Simulation summary

With HSEsol, we obtain for Sb on the Cd site (Sb_Cd) (site 1 of 2) in CdMgTe₂ in Cm, no. 8 (1/12 substitution) a computed max. energy gap near EF of 1.151 eV, a computed occupied-unoccupied gap of 1.151 eV, a net spin magnetization integrated over the cell of 1 μB and a maximum site-projected spin moment of 0.407 μB. Calculations on Zn₅MgS₃Te₃ in P3m1, no. 156 with M06-HF yield a computed max. energy gap near EF of 6.310 eV and a computed occupied-unoccupied gap of 6.310 eV. Calculations on Ni on the Cu site (Ni_Cu) in CuBaPS₄ in I4̄, no. 82 (1/4 substitution) with r2SCAN yield a computed max. energy gap near EF of 1.122 eV and a computed occupied-unoccupied gap of 1.122 eV. Calculations on a neutral Na vacancy (site 1 of 3) in Na2SO3 in P-3 (36-atom cell) with HSE06 yield a computed max. energy gap near EF of 6.048 eV, a computed occupied-unoccupied gap of 0.000 eV, a net spin magnetization integrated over the cell of 1 μB and a maximum site-projected spin moment of 0.037 μB. Calculations on F on the O site (F_O) (site 2 of 3) in Sn₃CdMg₂O₆ in P1, no. 1 (1/12 substitution) with HSE06+D3(BJ) yield a computed max. energy gap near EF of 1.957 eV and a computed occupied-unoccupied gap of 0.000 eV. Calculations on N on the O site (N_O) (site 4 of 5) in Ta₂SrBaO₇ in Immm, no. 71 (1/28 substitution) with PBEsol (remark: doubtful) yield a computed max. energy gap near EF of 1.339 eV. Experiment gives Al4C3 (R-3m) a band gap of 3.0 eV (approximate value). Calculations on rhombohedral Al4C3 in R-3m with PBEsol yield a computed max. energy gap near EF of 1.239 eV and a computed occupied-unoccupied gap of 1.239 eV. Calculations on vanadium on the Ti site in GaPt₂Ti₂Sb in I4̄2d, no. 122 (1/8 substitution) with DD-r²SCANH yield a computed max. energy gap near EF of 0.686 eV, a computed occupied-unoccupied gap of 0.686 eV, a net spin magnetization integrated over the cell of 1 μB and a maximum site-projected spin moment of 1.693 μB. Calculations on Tl substituting for In in Na2InRhO4 in P2/m (1 in 4) with r²SCAN+D3(BJ)-ATM yield a computed max. energy gap near EF of 1.544 eV and a computed occupied-unoccupied gap of 1.544 eV. With HSE06+D3(BJ), we obtain for a neutral Rb self-interstitial (Rbᵢ) in TaRbSBr₄ in C2, no. 5 (28-site supercell) a computed max. energy gap near EF of 2.296 eV, a computed occupied-unoccupied gap of 0.375 eV, a net spin magnetization integrated over the cell of 1 μB and a maximum site-projected spin moment of 0.531 μB. Calculations on HgCd₅S₃Se₃ in P3m1, no. 156 with r2SCAN yield a computed max. energy gap near EF of 0.742 eV and a computed occupied-unoccupied gap of 0.742 eV. With LC-ωPBE, we obtain for a neutral Cs self-interstitial (Csᵢ) in LiCsTeCl₆ in P312, no. 149 (27-site supercell) (remark: doubtful: a hybrid seldom loses a moment, so this one has probably kept a false state from its start) a computed max. energy gap near EF of 4.989 eV, a computed occupied-unoccupied gap of 0.000 eV, a net spin magnetization integrated over the cell of 0.000 μB and a maximum site-projected spin moment of 0.000 μB. When undoped InSe (γ, R3m) is measured, the band gap is 1.25 eV (single crystal, 298 K, PL peak energy, exfoliated multilayer flake about 20 nm thick, photoluminescence). Calculations on Au on the In site (Au_In) (site 2 of 2) in gamma-InSe in R3m, no. 160 (12.5% Au-doped) with OFR2 yield a computed max. energy gap near EF of 0.278 eV and a computed occupied-unoccupied gap of 0.000 eV. With revM06, we obtain for Ce on the La site (Ce_La) in ZnLa₂BaS₅ in I4/mcm, no. 140 (1/8 substitution) (remark: doubtful) a computed max. energy gap near EF of 3.611 eV and a computed occupied-unoccupied gap of 3.611 eV. As measured, undoped SnS1.2Se0.8 (alloy, P-3m1) has an optical gap of 1.71 eV (300 K, piezoreflectance). Calculations on a neutral S interstitial in Sn5S6Se4 in P-3m1 (45-atom cell) with HSE06+D3(BJ) yield a computed max. energy gap near EF of 0.981 eV and a computed occupied-unoccupied gap of 0.981 eV. With GW (G0W0@r²SCAN), we obtain for PdCs₂I₂Cl₄ in I4/mmm, no. 139 a computed max. energy gap near EF of 1.604 eV and a computed occupied-unoccupied gap of 1.604 eV. With DSH, we obtain for a neutral Cd-on-Zn antisite (Cd_Zn) (site 4 of 4) in Zn₄CdMg₃S₈ in P3m1, no. 156 (64-site supercell) a computed max. energy gap near EF of 3.623 eV and a computed occupied-unoccupied gap of 3.623 eV. Calculations on a neutral Ba-site vacancy (V_Ba) in AlRuBa₂O₆ in Fm3̄m, no. 225 (30-site supercell) with HSE06 (remark: not the ground state) yield a computed max. energy gap near EF of 0.685 eV, a computed occupied-unoccupied gap of 0.000 eV, a net spin magnetization integrated over the cell of 7 μB and a maximum site-projected spin moment of 1.899 μB. With r2SCAN, we obtain for Se on the Te site (Se_Te) (next to 4 Cd) in Cd₅MgS₄Te₂ in P3m1, no. 156 (1/8 substitution) a computed max. energy gap near EF of 0.558 eV and a computed occupied-unoccupied gap of 0.558 eV. With HSE06, we obtain for a neutral Sb-site vacancy (V_Sb) (site 7 of 7) in Al₅Ga₂Sb₇ in R3m, no. 160 (42-site supercell) (remark: doubtful) a computed max. energy gap near EF of 0.284 eV. Calculations on HgZn5Se6 in P1 with r²SCAN+D3(BJ)-ATM yield a computed max. energy gap near EF of 1.214 eV and a computed occupied-unoccupied gap of 1.214 eV. When undoped TaYO4 (C2/c) is measured, the band gap is 5.0 eV (transmittance). Calculations on Sr on the Ta site (Sr_Ta) in M-TaYO₄ in C2/c, no. 15 (1/4 substitution) with HSE06 yield a computed max. energy gap near EF of 2.844 eV, a computed occupied-unoccupied gap of 0.200 eV, a net spin magnetization integrated over the cell of 3 μB and a maximum site-projected spin moment of 0.606 μB. Calculations on a neutral Se vacancy (site 3 of 4) in Cd3HgSe4 in Pm (32-atom cell) with DD-RSH-CAM yield a computed max. energy gap near EF of 2.112 eV and a computed occupied-unoccupied gap of 2.112 eV. As measured, undoped ZnSiAs2 (chalcopyrite, I-42d) has a band gap of 1.7 eV (298 K). With AK13, we obtain for Pb substituting for Zn in chalcopyrite ZnSiAs2 in I-42d (1 in 10) (remark: doubtful) a computed max. energy gap near EF of 0.845 eV.